TiSi₂O₆ in C222, Sb(Ti) center, site fraction 1/4 / PBEsol / total magnetization of the cell 1 Bohr magnetons / highest spin moment of any atom 0.501 Bohr magnetons
Y₃ScO₆ in R3, Ba(Y) center (site 1 of 3), site fraction 1/9 / r2SCAN / lattice parameter along the a axis 5.739 Å / c lattice constant 14.83 Å / mean dopant-site bond length (CN = 6) 2.654 Å / ΔV/V (per-atom volumes) 2.331 %
L12 Fe₃Pt in Pm3̄m, (111)-oriented surface, 8.5 Å slab / PBEsol / near-Fermi-level density of states (DOS, window half-width ≈ 0.2 eV) 1.214 states/eV per atom / spin polarization P close to the Fermi level -59.52 % / highest spin moment of any atom 2.779 Bohr magnetons
AlSe in C2/m / rVV10 / volume 27 A^3/atom
TaWMoP₃ in P3m1 / PBEsol / incompressibility 236 GPa
ordered Sb₂S₁.₅Te₁.₅, Cl(S) center (5-fold site) in a sheet, site fraction 1/6 / PBE / lattice parameter along the a axis 4.235 Å / b-axis length 7.401 Å / vertical height h between the lowest and highest atoms 7.245 Å / mean dopant-site bond length (CN = 5) 3.117 Å / change in the in-plane area per atom 4.953 %
PdSe₂ in Pbca, As(Se) center, site fraction 1/16 / r²SCAN+rVV10 / substitution energy E_sub -0.3 eV
ordered PbS₀.₅Se₀.₅ in P4/mmm, V(S)× center, relative to the pure elements, supercell of 32 atoms / PBE (remark: doubtful: it includes the strain energy of another functional's geometry) / formation enthalpy 2.0 eV
SnGe₆C in P3m1, V(Ge)× center (site 4 of 6), relative to the pure elements, supercell of 32 atoms / SCAN (remark: doubtful: it includes the strain energy of another functional's geometry) / formation enthalpy 2.4 eV
Ga₄SnO₈ in C2/m, Cl(O) center (next to 1 Ga and 2 Sn), doped with 12.5% chlorine / PBEsol / lattice parameter along the a axis 12.46 Å / b-axis length 3.115 Å / c lattice constant 10.48 Å / mean dopant-site bond length (CN = 3) 2.743 Å / ΔV/V (per-atom volumes) 7.434 %
BaCaZrTiO₆ in F4̄3m / r2SCAN / D_calc 5.177 g/cc / mean distance to the closest neighbouring atom 2.154 Å / lattice parameter along the a axis 8.089 Å / average distance d_avg from Ba to the 12 nearest atoms 2.860 Å / average distance d_avg from Ca to the 12 nearest atoms 2.860 Å
Si, (001) slab, about 10 Å thick, with germanium in place of the outermost silicon / optB88-vdW / work function φ 4.3 eV
t-ZrO₂, (100)-oriented surface, 10.8 Å slab / PBE0@PBE / EA 1.2 eV [observed: ZrO2 (phase not stated): electron affinity 2.4 eV]
rock-salt MgS in Fm-3m, (110) surface, 3.7 Å film / PBEsol / ionisation energy 5.4 eV
chalcopyrite CuGaSe₂ in I4̄2d, (110)-oriented surface, 5.9 Å slab / PBEsol / calculated Eg^dir 0.907 eV [observed: bulk CuGaSe2 (chalcopyrite, I-42d): band gap 1.68 eV (300 K)]
Ga4Lu3InO12 in R3 / PBEsol / me* 0.29 m_e
RuO2 in P42/mnm, neutral O interstitial, 24-atom cell / PBEsol / largest displacement magnitude among host-lattice atoms 0.682 Å
Ag in Cmcm / PBE / near-Fermi-level density of states (DOS, window half-width ≈ 0.4 eV) 0.276 states/eV per atom / free-carrier plasma energy averaged over all directions 8.910 eV / ⟨ρλ⟩ (orientational average) 8.627 10⁻¹⁶ Ω m² [observed: Ag (Fm-3m): plasma energy 9.2 eV (Drude fit with constant interband permittivity)]
WMoS2Se2 in P-6m2, neutral Se vacancy, under -1.5% of biaxial strain in the (0001) plane (on the ordered crystal's own axes), 24-atom cell, from the pure elements / PBE (remark: doubtful: it includes the strain energy of another functional's geometry) / formation enthalpy 2.0 eV
fcc Pd / PBE / volume 15 A^3/atom [observed: volume 14.71 Å³/atom (diffraction)]
2H-WSSe in P6₃mc, 2D form, 1L / LDA (remark: doubtful) / EA 3.6 eV
Fe₂NiNO in I4mm, (110)-oriented surface, 4.0 Å slab / PBE / mean distance to the closest neighbouring atom 1.907 Å / slab thickness between the outermost nuclei 2.254 Å / closest atom–atom distance 1.853 Å
Li₁₆Nb₂N₈O in R3̄, V(N)× center (site 1 of 2), 27-atom supercell / LAK (remark: doubtful) / total magnetization of the cell 1 Bohr magnetons
Mo3Sb7 in Im-3m, As substituting for Sb (4-fold site), 3.57% As / PBE (remark: doubtful) / near-Fermi-level density of states (DOS, window half-width ≈ 0.4 eV) 0.720 states/eV per atom